DFT results

Calculations on triclinic yttrium ruthenium oxide Y7RuO12 in P1 (dopants close together) with r²SCANh yield a theoretical largest eigenvalue gap in the neighborhood of the Fermi level of 1.912 eV, a theoretical ε(lowest unoccupied) − ε(highest occupied) of 1.912 eV, a net μ_spin per cell of 2 μ_B and a highest spin moment of any atom of 0.734 μ_B.
With DD-r²SCANH, we obtain for a neutral At vacancy in La2Cl5At in Pm (32-atom cell) a theoretical largest eigenvalue gap in the neighborhood of the Fermi level of 3.037 eV, a theoretical ε(lowest unoccupied) − ε(highest occupied) of 1.999 eV, a net μ_spin per cell of 1 μ_B and a highest spin moment of any atom of 0.163 μ_B.
Calculations on a neutral S vacancy (4-fold site) in RbAlS2 in C2 (32-atom cell) with HSEsol yield a theoretical largest eigenvalue gap in the neighborhood of the Fermi level of 3.096 eV and a theoretical ε(lowest unoccupied) − ε(highest occupied) of 3.096 eV.
Calculations on a neutral Sn-on-Se antisite defect (next to 6 Pb) in monoclinic lead cadmium tin selenide Pb2Cd2SnSe5 in C2/m (30 atoms/cell) with HSE06 yield a theoretical largest eigenvalue gap in the neighborhood of the Fermi level of 0.324 eV, a theoretical ε(lowest unoccupied) − ε(highest occupied) of 0.000 eV and a highest spin moment of any atom of 0.390 μ_B.
Calculations on S substituting for O (4-fold site) in rhombohedral lanthanum titanium oxide La4Ti3O12 in R-3 (1/24 substitution) with DD-PBE0 yield a theoretical largest eigenvalue gap in the neighborhood of the Fermi level of 3.605 eV and a theoretical ε(lowest unoccupied) − ε(highest occupied) of 3.605 eV. In the lab, undoped La4Ti3O12 (R-3) shows a band gap of 3.95 eV (powder, diffuse reflectance onset).
With WC, we obtain for monoclinic cesium mercury selenide Cs2Hg3Se4 in C2/m a theoretical largest eigenvalue gap in the neighborhood of the Fermi level of 1.129 eV and a theoretical ε(lowest unoccupied) − ε(highest occupied) of 1.129 eV. When Cs2Hg3Se4 (Ibam) is measured, the optical gap is 2.1 eV (at an unstated temperature).
With HSE06, we obtain for Bi substituting for Se in cubic magnesium mercury selenide MgHg3Se4 in P-43m (1/16 substitution) a theoretical largest eigenvalue gap in the neighborhood of the Fermi level of 0.318 eV and a theoretical ε(lowest unoccupied) − ε(highest occupied) of 0.000 eV.
Calculations on Pb substituting for In in orthorhombic indium aluminum sulfide InAlS2 in Pnma (x_Pb = 25%) with TASK yield a theoretical largest eigenvalue gap in the neighborhood of the Fermi level of 0.846 eV and a theoretical ε(lowest unoccupied) − ε(highest occupied) of 0.000 eV.
With PBE0-1/3, we obtain for trigonal Al2 N1 P1 in P3m1 a theoretical largest eigenvalue gap in the neighborhood of the Fermi level of 1.853 eV and a theoretical ε(lowest unoccupied) − ε(highest occupied) of 1.853 eV.
Calculations on rhombohedral rubidium niobium chloride RbNbCl6 in R-3m with HLE17 yield a theoretical largest eigenvalue gap in the neighborhood of the Fermi level of 2.118 eV and a theoretical ε(lowest unoccupied) − ε(highest occupied) of 2.118 eV.
With HSE06, we obtain for a neutral Hg self-interstitial in tetragonal Hg2 S1 Se1 in I-42d (32 atoms/cell) a theoretical largest eigenvalue gap in the neighborhood of the Fermi level of 0.613 eV and a theoretical ε(lowest unoccupied) − ε(highest occupied) of 0.613 eV.
With r2SCAN, we obtain for Pd substituting for Ti (site 1 of 2) in orthorhombic barium titanium oxide BaTiO3 in C2221 (1/6 substitution) a theoretical largest eigenvalue gap in the neighborhood of the Fermi level of 1.968 eV and a theoretical ε(lowest unoccupied) − ε(highest occupied) of 1.968 eV. Experimentally, undoped BaTiO3 (P4mm) has a band gap of 3.55 eV (polycrystal, optical band gap).